compound & symmetry & system & expt. & functional & remark & calculated band gap [eV] \\
\hline
tetragonal SnHfLaNaO$_6$ & I-4, tetragonal & +1.6% axial strain in the [110] direction & - & PBE0@PBE & - & 6.84 \\
hexagonal Co$_3$Ti$_3$GeSi$_2$ & P-62m, hexagonal & -1% axial strain in the [1-100] direction & - & DFT-PBE & - & 0.00 \\
rhombohedral LuRbSe$_2$ & R-3m, rhombohedral & uniaxially strained by +3% along [0001], zero transverse strain & - & DFT-HSE06 & doubtful & 2.21 \\
TlTaO4 & Cmc21 & - & - & HSE06@PBE & - & 1.88 \\
tetragonal SnF$_2$ & - & +2% biaxial (001) strain at constant perpendicular cell length & - & PBE0@PBE & - & 4.79 \\
monoclinic Cs$_2$Ge$_2$Cl$_3$Br$_3$ & Cm, monoclinic & pressure: 1 GPa & - & r²SCAN+D3(BJ) & - & 0.65 \\
trigonal TiO$_2$ & P3$_2$21, trigonal & - & TiO2 (TiO2(B)): band gap = 3.0 eV (n-type) & DFT (LDA) & - & 3.61 \\
YCBr & - & two-dimensional (2D) nanosheet & - & DFT-r2SCAN & - & 0.00 \\
orthorhombic CuAgSe & Cmcm, orthorhombic & sheared by +5.4% between the [001] and [100] axes & - & WC & - & 0.00 \\
ZrTiSe4 & P-3m1 & - & - & LAK & - & 0.00 \\
monoclinic Ta$_2$AlLaS$_8$ & Cm, monoclinic & - & - & HSE06+D3(BJ) & - & 1.68 \\
W2SSe3 & P3m1 & +0.75% biaxial strain in the (0001) plane & - & r²SCAN+SOC & - & 0.84 \\
cubic WRb$_2$I$_6$ & Fm-3m, cubic & - & - & DFT-PBE & - & 0.00 \\
trigonal Cd$_3$PAs & P3m1, trigonal & pressure: 2 GPa & - & TPSS & - & 0.00 \\
WPt3 & I4/mmm & -2.25% biaxial strain in the (001) plane & - & LDA+SOC & - & 0.00 \\
monoclinic InScSi$_2$O$_7$ & C2/m, monoclinic & - & - & AM05 & - & 3.66 \\
orthorhombic ZrHfPbBaO$_6$ & Pmmm, orthorhombic & uniaxially strained by +2% along [010], zero transverse strain & - & DFT-PBEsol & - & 3.34 \\
trigonal GeSc$_4$Te$_7$ & P-3m1, trigonal & -0.8% (0001) biaxial strain & - & HSEsol & - & 1.02 \\
orthorhombic ordered GaP$_{0.75}$Sb$_{0.25}$ & Amm2, orthorhombic & +1.5% axial strain in the [100] direction & - & LAK & - & 0.59 \\
trigonal Mo$_2$ZrO$_8$ & P-3m1, trigonal & +1.5% (0001) biaxial strain & - & GW (G0W0@PBE) & - & 4.89 \\
trigonal Mg$_2$CaN$_2$ & P-3m1, trigonal & - & band gap = 3.25 eV (powder, optical reflectance) & HSE06@PBE & - & 3.27 \\
CuAu-ordered Ga$_{0.5}$Al$_{0.5}$N & - & +3% axial strain in the [001] direction & - & DFT (LDA) & - & 2.88 \\
tetragonal NiCoSi$_2$ & P4/mmm, tetragonal & - & - & DFT-PBE & - & 0.00 \\
rhombohedral AlCo$_8$Ta$_3$ & R3m, rhombohedral & pressure: 10 GPa & - & PW91 & - & 0.00 \\